TaMoO4 (space group Cmmm) | revPBE (remark: doubtful: the cell isn't fully relaxed) | formation energy: -2.2 eV/atom
PbRu2NbO6 (space group P4/mmm) | GGA-PBEsol | lowest optical phonon at the zone centre (negative if imaginary): -311.2 cm⁻¹
ZrHfN (space group Cmmm), uniaxial strain ∥ [010]: +2% | GGA-PBEsol (remark: without LO-TO splitting) | highest zone-center phonon: 563 cm-1
A15 AuTi3 | rVV10 | formation energy: -0.3 eV/atom
ordered Mg0.875Zn0.125O (space group Cmmm) | GGA-PBE | hole mass (harmonic mean over directions): 1.820 m_e
MoRe3O12 (space group Im-3m) | GGA-PBE (remark: doubtful) | density of states within about 0.4 eV of the Fermi level: 0.200 states/eV per atom
Cu5Ag3O4 (space group Cm), uniaxial strain ∥ [001]: +1.6% | PET-MAD-S 1.6+D3(BJ) (machine-learned potential) | volume: 14 Å³/atom
PbSi3CGe3 (space group Pmm2), (100)-plane biaxial strain: +1% | GGA-PBEsol | longest distance from C to its first shell of neighbours: 2.035 Å | strain normal to the (100) plane: -0.677 %
HfN (space group P63/mmc) | GGA-PBE | volume: 12 Å³/atom [experiment: HfN (Fm-3m): volume 11.53 Å³/atom (diffraction)]
ordered Mg0.6Cd0.4O (space group I4/mmm) | GGA-PBE | theoretical band gap: 0.8 eV
Al2AgCo2Ni (space group P-4m2), at the lattice parameters of NiCo2CuAl2 | GGA-PBEsol | density of states within about 0.4 eV of the Fermi level: 1.129 states/eV per atom | spin polarisation near the Fermi level: -62.06 % | largest spin moment on one atom: 1.582 μB
ordered Al0.75In0.25P (space group P-43m), uniaxial strain ∥ [001]: +1% | PBE+D3(BJ) | volume: 22 Å³/atom
Ge5C3 (space group P3m1) | PET-OMAD-S (machine-learned potential) | elastic constant C11: 249.0 GPa | elastic constant C12: 76.91 GPa | elastic constant C13: 21.20 GPa | elastic constant C33: 92.72 GPa | elastic constant C44: -36.81 GPa
anatase-type ZrO2, uniaxial strain ∥ [001]: +3% | PET-OMat-S+D3(BJ) (machine-learned potential) | volume: 15 Å³/atom [experiment: unstrained ZrO2 (P21/c): volume 11.73 Å³/atom (298 K, diffraction)]
ordered Hf0.5Zr0.5Se2 (space group C2/m) | PBE+D3(BJ) (remark: without LO-TO splitting) | highest zone-center phonon: 238 cm-1
SnSSe (space group Cc) | GGA-PBEsol | energy relative to the I212121 order: -0.380 meV/atom
TiCo (space group P4/mmm), at 9 GPa | GGA-PBEsol (remark: doubtful) | largest spin moment on one atom: 0.448 μB
kesterite SnZnCu2Se4 (space group I-4), uniaxial strain ∥ [110]: +2% | GGA-PBEsol | theoretical band gap: 0.0 eV [experiment: unstrained SnZnCu2Se4 (I-4): band gap 1.05 eV (single crystal, electrolyte electroreflectance)]
Ba3ZrTi2O9 (space group P4/mmm) | r²SCAN | density: 6.085 g/cm³ | mean distance to the nearest neighbour: 2.171 Å | lattice constant a: 4.084 Å | lattice constant c: 12.15 Å | mean distance from the Ba site to its 12 nearest neighbours: 2.881 Å
TiNb (space group Cmmm) | r²SCAN | density of states within about 0.2 eV of the Fermi level: 1.538 states/eV per atom | mean Fermi velocity: 3.862 10⁵ m/s
WNbS2Se2 (space group P-6m2) | GFN1-xTB (tight binding) | volume: 17 Å³/atom
AgCl (space group P63mc) | GW (G0W0@PBE) | theoretical band gap: 2.6 eV [experiment: AgCl (phase not stated): band gap 3.25 eV (indirect, T up to about 10 K)]
fluorite MgF2 (space group Fm-3m), uniaxial strain ∥ [110]: -3% | GGA-PBE | lowest optical phonon at the zone centre (negative if imaginary): 180.6 cm⁻¹
ScLaCoO4 (space group I4mm) | GGA-PBEsol | density of states within about 0.2 eV of the Fermi level: 0.229 states/eV per atom | largest spin moment on one atom: 0.912 μB
CoN (space group F-43m), uniaxial strain ∥ [111]: -3.6% | r²SCAN | volume: 9 Å³/atom
Ni3CoSi8 (space group Imma) | SevenNet-l3i5 (machine-learned potential) | formation energy: -0.4 eV/atom
AlSb (space group F-43m), +4.5% biaxial strain in the (111) plane | PBE0 | theoretical band gap: 1.6 eV [experiment: unstrained AlSb (cubic, F-43m): band gap 1.62 eV (298 K)]
CsCl-type FeV | GGA-PBEsol | bulk modulus: 235 GPa [experiment: bulk modulus 176 GPa (ultrasonic pulse-echo)]
AlIn2ScN4 (space group P4mm), uniaxial strain ∥ [110]: +2.4% | GGA-PBE | mean transverse strain: -0.693 %
ordered Cd0.2Zn0.8O (space group I-4m2) | HSEsol | theoretical smallest direct gap: 1.764 eV
Ru2Th (space group Fd-3m), (001)-plane biaxial strain: +1% | GGA-PBEsol | energy relative to the unstrained cell: 0.237 meV/atom | mean in-plane stress, positive in tension: 0.357 GPa
ordered Mg0.5Zn0.5O (space group I41/amd) | GGA-PBEsol | volume: 10 Å³/atom